r²SCAN+SOC predicts that HgPdTl₂Br₆ in C2/m (at the lattice parameters of Tl₂PdHgCl₆) has a calculated band gap of 1.12 eV.
r²SCAN+SOC gives CaAg2Ga3 in P6/mmm a calculated band gap of 0.00 eV.
HSE06 gives ordered BeZnS₀.₅Te₁.₅ in P4̄m2 a calculated band gap of 2.21 eV.
ωB97X gives BaLa2S4 in Fd-3m a calculated band gap of 7.97 eV.
LDA gives NbCu in Cmcm (on the lattice of NbIr) a calculated band gap of 0.00 eV.
r²SCAN+SOC gives ZrMoN2 in P-6 a calculated band gap of 0.00 eV.
HSE06 predicts that Pb3Zn2Se5 in C2/m has a calculated band gap of 0.62 eV.
GGA-PBEsol gives GaCuPtIr in F4̄3m a calculated band gap of 0.00 eV.
GGA-PBEsol predicts that ordered Sr₀.₇₅Ca₀.₂₅Te in Cmmm has a calculated band gap of 1.52 eV.
PBEsol0 gives ZnSr₅O₆ in C2/m a calculated band gap of 4.82 eV.
MS-PBEl predicts that CdAgPdHf in F4̄3m has a calculated band gap of 0.00 eV.
HISS gives PdNi₃C in Pm3̄m a calculated band gap of 0.00 eV.
r²SCAN+rVV10 gives In2Ga3AsSb4 in Imm2 a calculated band gap of 0.00 eV.
HSE06 predicts that Ca10CuAg in I4/mmm (+2.4% biaxial strain in the (110) plane, other dimensions held) has a calculated band gap of 0.00 eV.
HSE06 gives Ru₃Nb₂Ca in P4/mmm a calculated band gap of 0.00 eV.
When unstrained SiC (33R, R3m) is measured, the band gap is 3.0 eV. HSE06 gives 33R-silicon carbide (+1.5% biaxial strain parallel to (0001)) a calculated band gap of 2.80 eV.
HSE06 gives W4CuAgAl6 in C2/m a calculated band gap of 0.00 eV.
TASK predicts that PbZnLi₂O₄ in I4̄2m has a calculated band gap of 1.91 eV.
Experiment gives PbSe0.5Te0.5 (alloy, Fm-3m) a band gap of 0.3 eV (300 K, optical gap). HSEsol predicts that ordered PbSe₀.₅Te₀.₅ in R3̄m has a calculated band gap of 0.80 eV.
rev-vdW-DF2 gives Y2PtTe in R3m a calculated band gap of 0.00 eV.
DD-RSH-CAM gives Al₄In₂P₅As in P3m1 (at the lattice parameters of Ga₂Al₄P₅As) a calculated band gap of 1.85 eV.
HSE06 predicts that AuSbSe2 in R-3m (on the lattice of InSbSe2) has a calculated band gap of 0.00 eV.
HSE06 gives AgCaBaNaBr₆ in R3 a calculated band gap of 4.47 eV.
HSE06 gives Hg2GeSiAs4 in I-4 a calculated band gap of 0.00 eV.